Calculated properties

- CrSi2 (space group Fddd): DFT (r2SCAN) G 156 GPa, E 377 GPa, ν 0.21, density 5.18 g/cm3, hydrostatic bulk modulus 216 GPa, universal anisotropy index A^U 0.41; vs experiment: CrSi2 (P6222): shear modulus = 147 GPa, Young's modulus = 347 GPa, Poisson's ratio = 0.18, density = 5 g/cm³ (300 K), bulk modulus = 172 GPa (single crystal)
- Au2Er5Sb (space group I4/mcm): DFT (r2SCAN) G 29.2 GPa, E 77.3 GPa, ν 0.33, density 11 g/cm3, hydrostatic bulk modulus 73.9 GPa, universal anisotropy index A^U 0.74
- Ti2Se3 (space group P2_1/m): DFT (r2SCAN) G 38.4 GPa, E 93.6 GPa, ν 0.22, density 5.30 g/cm3, hydrostatic bulk modulus 54.8 GPa, universal anisotropy index A^U 0.32
- TiCuZnIn (space group Pmmm): DFT (r2SCAN) G 50.0 GPa, E 130 GPa, ν 0.30, density 7.57 g/cm3, hydrostatic bulk modulus 109 GPa, universal anisotropy index A^U 1.4
- Ba2Zn3InAl4 (space group P-4m2): DFT (r2SCAN) G 36.3 GPa, E 88.4 GPa, ν 0.22, density 4.94 g/cm3, hydrostatic bulk modulus 52.0 GPa, universal anisotropy index A^U 0.55
- CrBaN2 (space group Cmce): DFT (r2SCAN) G 27.0 GPa, E 73.5 GPa, ν 0.36, density 5.56 g/cm3, hydrostatic bulk modulus 87.6 GPa, universal anisotropy index A^U 2.7
- Pt4Pd3Mn (space group I4/mmm): DFT (r2SCAN) G 70.7 GPa, E 191 GPa, ν 0.35, density 16 g/cm3, hydrostatic bulk modulus 212 GPa, universal anisotropy index A^U 0.95
- HoB2C2 (space group P4/mbm): DFT (r2SCAN) G 135 GPa, E 328 GPa, ν 0.21, density 6.99 g/cm3, hydrostatic bulk modulus 168 GPa, universal anisotropy index A^U 0.95